Simulation summary

- trigonal Rb₄HfPtBr₁₂ (P3̄m1): PBE volume 37.8 Å³ per atom
- trigonal Rh₃Si₂ (P3̄m1), +1% isotropic strain within the (0001) plane: r2SCAN volume 13.9 Å³ per atom
- monoclinic Sc₃Ga₂AlN₆ (Cm): SevenNet-l3i5 (machine-learned potential) volume 12.5 Å³ per atom
- NaPb3 (P4/mmm), -0.75% biaxial strain in the (110) plane: SevenNet-0 (machine-learned potential) volume 30.1 Å³ per atom; vs experiment: unstrained NaPb3 (Pm-3m): volume = 29.13 Å³/atom (diffraction)
- Ba2NdIn (Fm-3m): MACE-MPA-0 (machine-learned potential) volume 39.9 Å³ per atom
- rhombohedral AgNiAsCl (R3m): PBEsol volume 17.3 Å³ per atom
- trigonal ordered Mg₀.₅Zn₀.₅O (P3m1), -2% isotropic strain within the (0001) plane: rigid-ion Morse (force field) volume 11.7 Å³ per atom
- orthorhombic Mn₂FePd₃ (Pmmm): PBEsol (remark: not the ground state) volume 13.9 Å³ per atom
- cubic FeNi₂ (Fd3̄m): EAM (force field) volume 11.4 Å³ per atom
- V2Se5 (I4/mmm), at 6 GPa: PBEsol volume 23.0 Å³ per atom
- Mg2Zn5O7 (R3m), at 12 GPa: rigid-ion Morse (force field) volume 11.0 Å³ per atom
- tetragonal Pb₂ZrTiO₆ (I4/m): PET-OMat-S (machine-learned potential) volume 13.5 Å³ per atom
- trigonal ordered Hg₀.₅Zn₀.₅Te (P3m1), -1.5% isotropic strain within the (0001) plane: LDA volume 30.3 Å³ per atom
- tetragonal ordered Ga₀.₅Al₀.₅Sb (P4̄m2): rSCAN volume 29.1 Å³ per atom
- PtFe (Pm-3m): LDA (remark: not the ground state) volume 13.2 Å³ per atom; vs experiment: PtFe (P4/mmm): volume = 13.70 Å³/atom (diffraction)
- orthorhombic Pt₄Co₂Ge₃ (Amm2): PBE volume 14.6 Å³ per atom
- orthorhombic LaZnSn (Ima2): SevenNet-0 (machine-learned potential) (remark: doubtful: it relaxed to a cell whose proportions differ from the given one's by over 8%) volume 26.9 Å³ per atom
- Hg2SeTe (R3m): r2SCAN volume 32.6 Å³ per atom
- trigonal NiCo₉Al₂ (P3̄m1), pressure: 2.5 GPa: CHGNet 0.3.0 (machine-learned potential) volume 11.1 Å³ per atom
- tetragonal Ta₂Nb₂CN₃ (P4/mmm), pressure: 2 GPa: r2SCAN volume 10.8 Å³ per atom
- tetragonal Sr₂CuO₄ (I4/mmm), +1.5% uniaxial deformation along [001]: vdW-DF volume 14.2 Å³ per atom
- InGa3Se3S (P3m1), +1.5% uniaxial strain along [0001]: PET-OMat-S+D3(BJ) (machine-learned potential) volume 25.3 Å³ per atom
- Cd2SiMoO7 (Cm), -2% uniaxial strain along [010]: PBEsol volume 13.6 Å³ per atom
- TaMoCo6 (P4/mmm): PBE volume 11.8 Å³ per atom